First-principles data

## Ga2MnPd in P4/mmm, #123
MS2 results
remark: not the ground state
average volume per atom: 13.7 A^3/atom

## C6H10INO2 in P-1, at 4 GPa
r2SCAN+rVV10 results
average volume per atom: 8.2 A^3/atom
experiment: C6H10INO2 (P-1) at ambient pressure: volume = 10.57 Å³/atom (293 K, diffraction)

## C40 Si2Ti in P6222, #180
PET-MAD-S 1.6 (machine-learned potential) results
average volume per atom: 13.9 A^3/atom
experiment: Si2Ti (Fddd): volume = 14.14 Å³/atom (diffraction)

## GePbSi3 in C2/m, #12
MACE-MPA-0 (machine-learned potential) results
average volume per atom: 24.4 A^3/atom

## CoFePt4 in P21/m, #11
DFT-PBEsol results
average volume per atom: 13.9 A^3/atom

## Al3Cu12Ti in Fmm2, #42, uniaxially strained by -0.5% along [100]
DFT-PBEsol results
average volume per atom: 12.1 A^3/atom

## Ca4RhSn3 in Pmm2
DFT (r2SCAN) results
average volume per atom: 28.8 A^3/atom

## IrNb2O8Ru in Imm2, #44, (001) in-plane biaxial strain of +1.5%
DFT (r2SCAN) results
average volume per atom: 11.5 A^3/atom

## OsRh8Ru in P2/m, #10, (100) in-plane biaxial strain of -1%
PET-OMAD-S (machine-learned potential) results
average volume per atom: 13.3 A^3/atom

## CuFe2Hf3 in P4/mmm, #123
DFT-PBEsol results
average volume per atom: 15.5 A^3/atom

## C49 Si2Zr, (010) in-plane biaxial strain of +2%
PET-MAD-S 1.6 (machine-learned potential) results
average volume per atom: 17.2 A^3/atom
experiment: unstrained Si2Zr (Cmcm): volume = 16.79 Å³/atom (diffraction)

## CdMgS4Zn2 in R3m, #160, (0001) in-plane biaxial strain of +0.75%
DFT-PBEsol results
average volume per atom: 21.6 A^3/atom